Formula	Space group	Case	Method	Result	experimental value
trigonal HfTe	P-3m1, #164	-	r2SCAN+D4	bulk modulus 105 GPa	-
hexagonal TlInS2 (thallium indium sulfide)	P6_3/mmc, #194	-	HSE	calculated band gap Eg 1.29 eV	TlInS2 (monoclinic layered, C2/c): band gap 2.23 eV (300 K, optical measurements)
hexagonal O3TiZr2	P-62m, #189	gap: HSE06, wavelength: 430, period: 100, width: 30, height: 150	r2SCAN+U, with independent particles	film RI at 430 nm 2.54; extinction coefficient k of the film at 430 nm 3.02	-
rhombohedral AgP12Rh3Ru	R-3, #148	-	r2SCAN+rVV10	calculated band gap Eg 0.00 eV	-
zinc orthosilicate phase II	-	-	r²SCAN	average volume per atom 11.3 Å³/atom	Zn2SiO4 (R-3): volume 12.52 Å³/atom (diffraction)
orthorhombic BeGa2O4	Pnma, #62	start: r²SCAN, carriers: holes	G0W0 from r2SCAN, with spin-orbit coupling where it matters, averaged at 300 K, over all directions	direction-averaged hole mass from G0W0 1.63 m_e	-
rhombohedral CaCN2 (calcium carbodiimide)	R-3m, #166	-	r2SCANh	average volume per atom 14.5 Å³/atom	volume 14.54 Å³/atom (diffraction)
rhombohedral F9Ge4O3	R3, #146	-	r2SCAN+rVV10	free-carrier plasma frequency along the direction where it is highest 0.28 eV	-
tetragonal AlAu5Cu4	P4/m, #83	-	r2SCAN, from the Fermi surface	mean plasma energy ħω_p 7.73 eV	-
hexagonal GaNb3S6(0001) surface	P6_322, #182	-	r²SCAN	electron work function 5.13 eV	-
LiTaFe2Si2	P-3m1	-	r²SCAN	bulk modulus 89 GPa	-
tetragonal Zn4Zr5	I4/mmm, #139	-	r²SCAN	r.m.s. velocity on the Fermi surface 3.22 10⁵ m/s; ħω_p,a 2.76 eV; ωp,b 2.76 eV; unscreened plasma frequency along c 1.47 eV	-
triclinic As4Li2Na3NbNiSr	P1, #1	-	r²SCAN	formation energy per atom -0.76 eV/atom	-
Mg2TiO3	P31m	(11-22) surface	r²SCAN	γ_surf 1.02 J/m²	-
monoclinic ordered Mg0.5Zn0.5Cl2	P2/m, #10	-	r²SCAN	magnetization M 0.00 Bohr magnetons per atom	-
tetragonal GeLa2S	I4_1/amd, #141	temperature: 300, bands: hse06, doping: 20	Boltzmann transport in two models of scattering (r2SCAN's bands fitted to HSE06's, with spin-orbit coupling)	dual-sign Seebeck coefficient at 300 K -3 μV K⁻¹	-
rhombohedral Cu9Zn5	R-3m, #166	start: r²SCAN	G0W0 from r2SCAN	τe at 2 eV (G₀W₀) 14.2 fs; hot-electron inelastic mean free path at 2 eV calculated with G0W0 15.5 nm; G0W0 hole lifetime at 2 eV 21.2 fs; G0W0 hole inelastic mean free path at 2 eV 4.8 nm; hot-electron inelastic mean free path at 5 eV calculated with G0W0 4.0 nm	-
orthorhombic B2CoFe	Pmmn, #59	-	r2SCAN, at 300 K with vibrations	V(300 K) from r2SCAN with phonon contributions 7.97 Å³/atom	-
chalcopyrite In0.5Ga0.5P(110) surface	I-42d, #122	-	r2SCAN+rVV10	VBM depth below vacuum 5.50 eV	-
SnGe2O6	Pbcn	-	r²SCAN	κL along the highest-κ direction at 300 K (r2SCAN, BTE) 17.28 W/(m·K)	-
orthorhombic Be3N4W	Pmn2_1, #31	-	HSE	calculated minimum direct band gap 4.54 eV; bandgap calculated with spin–orbit coupling (SOC) 4.13 eV; crystal density 6.27 g/cm^3; decomposition energy ΔEd (compound minus competing phases) 47 meV per atom	-
cubic ordered Ta0.5Nb0.5Co3	Fm-3m, #225	-	r²SCAN	crystal density 10.97 g/cm^3; decomposition energy ΔEd (compound minus competing phases) 45 meV per atom; E_coh 5.38 eV/atom; density of states at the Fermi energy 0.68 per eV per atom	-
γ-BBe2FO3	-	-	r²SCAN	crystal density 2.24 g/cm^3; decomposition energy ΔEd (compound minus competing phases) -54 meV per atom; E_coh 6.32 eV/atom	-
orthorhombic GeMn2N3	Cmc2_1, #36	double counting: fixed, bands: r2scan, kelvin: 600	r2SCAN+DMFT at 600 K with a fixed double counting	relative change in resistivity for a tenfold reduction in the assumed scattering rate 3 %; DMFT power factor in the paramagnetic state at 600 K 0.8 μW/(cm K²); paramagnetic DMFT electronic thermal conductivity at 600 K 2.9 W/(m·K)	-